GFN1-xTB (tight binding) gives carbon (C) in R-3m a volume of 8.7 Å³/atom. Experimentally, C (Fd-3m) has a volume of 5.67 Å³/atom (313 K, diffraction). PET-OMat-S (machine-learned potential) gives RuFe in Pm-3m an energy of formation of 0.17 eV/atom. GGA-PBE predicts that RuTiSr<sub>2</sub>O<sub>6</sub> in P4/mbm has a largest spin moment on one atom of 1.232 μB and an energy relative to the I4/m order of 7.959 meV/atom. PET-OMat-S (machine-learned potential) gives Ni3Ag3Sn2 in Amm2 (-3% biaxial strain in the (001) plane) an energy relative to the unstrained cell of 8.694 meV/atom and a mean in-plane stress, positive in tension of -2.844 GPa. GGA-PBEsol predicts that NiCoFe<sub>2</sub> in P4/mmm ((001)-plane biaxial strain: -0.5%) has a density of states within about 0.2 eV of the Fermi level of 1.193 states/eV per atom, a mean Fermi velocity of 2.769 10⁵ m/s, a spin polarisation near the Fermi level of 8.17 % and a largest spin moment on one atom of 2.240 μB. PET-OMAD-S (machine-learned potential) gives NaLaAl2As2 in Pm an energy of formation of -0.48 eV/atom. r²SCAN gives niobium pentoxide (Nb<sub>2</sub>O<sub>5</sub>) in Pbam (ε_[010] = +0.5%, uniaxial) a mean transverse strain of -0.362 %. MACE-MPA-0 (machine-learned potential) gives Pt2PdNiSi4 in Pm (at 10 GPa) a volume of 13.7 Å³/atom. PBE+D3(BJ) predicts that L12 Ru<sub>3</sub>Nb ((001)-plane biaxial strain: -2.4%) has a volume of 14.1 Å³/atom. GGA-PBEsol gives ordered SrHf<sub>0.5</sub>Zr<sub>0.5</sub>O<sub>3</sub> in P4/mmm (at 2.5 GPa) a change in volume of -1.413 %. GGA-PBEsol predicts that Cu<sub>2</sub>AgPd in P4/mmm ((001)-plane biaxial strain: +0.75%) has a strain normal to the (001) plane of -1.260 %. rev-vdW-DF2 predicts that 1T-titanium diselenide ((0001)-plane biaxial strain: -1%) has a volume of 21.1 Å³/atom. Experimentally, unstrained TiSe2 (P-3m1) has a volume of 21.60 Å³/atom (diffraction). MACE-MPA-0 (machine-learned potential) gives ordered Hf<sub>0.5</sub>Zr<sub>0.5</sub>S<sub>2</sub> in R-3m a volume of 18.3 Å³/atom. r²SCAN gives Sr2ZrPbO6 in P4/mmm a calculated band gap of 2.59 eV. DFT-LDA predicts that CuTi in P-6m2 ((0001)-plane biaxial strain: -0.8%) has a density of states within about 0.2 eV of the Fermi level of 0.937 states/eV per atom, a mean Fermi velocity of 3.226 10⁵ m/s and an energy relative to the unstrained cell of 0.989 meV/atom. DFT-LDA gives Mg3Cd4HgSe8 in Pm (-2% biaxial strain in the (010) plane) a hole mass (harmonic mean over directions) of 0.261 m_e, an energy relative to the unstrained cell of 4.614 meV/atom and a mean in-plane stress, positive in tension of -1.272 GPa.